First-principles data

compound & space group & theory & result & observed \\
\hline
MoGaFe$_{2}$O$_{6}$ & Pna2$_{1}$ & r²SCAN+U & density 5.59 g/cm³; energy above competing phases 33 meV/atom & - \\
LaMnAl3 & I-4m2 & r²SCAN & density 4.33 g/cm³; cohesive energy 3.98 eV/atom; states at Fermi level 0.439 per eV per atom & - \\
MgS & Pm-3n & GGA-PBE & net moment 0.00 μB/atom & - \\
CaPd5 & P6/mmm & GGA-PBE & volume 18.4 Å³/atom & volume = 16.15 Å³/atom (diffraction) \\
Tl$_{3}$Ni$_{2}$Lu$_{12}$ & I4/mmm & r²SCAN & density 10.90 g/cm³; energy above competing phases 13 meV/atom; cohesive energy 4.25 eV/atom; states at Fermi level 0.66 per eV per atom & - \\
RhPSe & Pca2$_{1}$ & HSE & theoretical band gap 1.72 eV & - \\
aluminium phosphide (AlP) & Pbca & r²SCANh & net moment 0.00 μB/atom & - \\
C & Fd-3m & r²SCAN & density 3.54 g/cm³; cohesive energy 7.50 eV/atom & density = 3.516 g/cm³ (diamond, 293 K, X-ray), cohesive energy = 7.42 eV per atom (diamond, Born-Haber cycle) \\
AlY$_{2}$Si$_{2}$ & Immm & r²SCAN & volume 20.4 Å³/atom & volume = 20.17 Å³/atom (diffraction) \\
Cs2AuRhI6 & Fm-3m & r²SCAN+rVV10 & energy of formation -0.80 eV/atom & - \\
ordered W$_{0.5}$Mo$_{0.5}$C & P-6m2 & GGA-PBE & volume 10.5 Å³/atom & - \\
CuGeSiO$_{5}$ & Imm2 & r²SCAN & largest atomic moment 0.69 μB; magnetisation 0.00 T; lead of parallel spins over the best other order -12 meV per magnetic atom & - \\